Computed values

We ran r²SCAN+D4 on BeCd₄S₅ (I4̄) and found that its ΔH_f is -0.93 eV per atom.
We ran r²SCAN+SOC on LaYPtZn (Amm2) and found that its N(E) within ~0.2 eV of E_F is 0.869 states/eV per atom and its average Fermi velocity is 3.039 10⁵ m/s.
When FrKCl₂ (R3̄m) is calculated with DFT (PBEsol), the static k value is 6.1.
When Ag₄TeS₇ (P1) (+3.6% biaxial strain in the (001) plane, other dimensions held) is calculated with r2SCAN meta-GGA, the softest optical mode frequency at q = 0 (negative if unstable) is 22.51 1/cm, the average high-frequency dielectric constant is 6.623 and the n_∞ (orientational average) is 2.574.
We ran EAM (force field) on Zr2Co2Ag (Immm) (-0.75% biaxial strain in the (001) plane) (remark: doubtful: it relaxed to a cell whose proportions differ from the given one's by over 8%) and found that its strain energy per atom is 0.908 meV/atom and its average of the two in-plane principal stresses (tension taken as positive) is -1.174 GPa.
We ran r2SCAN meta-GGA on BaCa₂La (P4/mmm) and found that its ΔH_f is 0.07 eV per atom.
We ran r2SCAN meta-GGA on Mg₂NiAg (Fm3̄m) and found that its density is 5.635 g/cc, its average nearest-neighbor distance is 2.741 Å, its length of lattice vector a is 6.330 Å and its mean bond length between the Ni site and its 8 nearest neighbours is 2.741 Å.
When Ba2ZnIn (P4/mmm) is calculated with HSE06 hybrid DFT, the elastic tensor component C13 is 14.52 GPa, the elastic tensor component C33 is 37.04 GPa, the elastic tensor component C44 is 20.02 GPa, the isotropic Poisson ratio (VRH) is 0.209, the polycrystalline P-wave velocity is 2.912 km/s and the transverse sound velocity v_t of the polycrystalline aggregate is 1.765 km/s.
We ran TPSS on Ge₅C (I4̄m2) and found that its N(E) within ~0.2 eV of E_F is 0.095 states/eV per atom.
When CaNiAg₄ (P6̄m2) is calculated with BLYP, the cell volume per atom is 21.1 A^3/atom.
We ran r2SCAN meta-GGA on Li₂SiSeS₂ (Cc) and found that its ΔH_f is -1.16 eV per atom.
We ran r2SCAN meta-GGA on TaNb₅Ir₂ (I4/mmm) and found that its ΔH_f is -0.30 eV per atom.
We ran DFT (PBEsol) on orthorhombic nickel germanide (-2% uniaxial strain along [001]) and found that its cell volume per atom is 13.0 A^3/atom. As measured, unstrained NiGe (Pnma) has a volume of 13.40 Å³/atom (diffraction).
We ran HSE06 hybrid DFT on Hf₂TaN (Cmmm) and found that its cell volume per atom is 16.2 A^3/atom.
When Sr6PtAg (Amm2) is calculated with AM05, the N(E) within ~0.2 eV of E_F is 0.819 states/eV per atom.
We ran r2SCAN meta-GGA on Mg₂CdZn₂Se₅ (R3m) (+1.5% biaxial strain in the (0001) plane) and found that its softest optical mode frequency at q = 0 (negative if unstable) is 32.46 1/cm, its average high-frequency dielectric constant is 5.516 and its n_∞ (orientational average) is 2.349.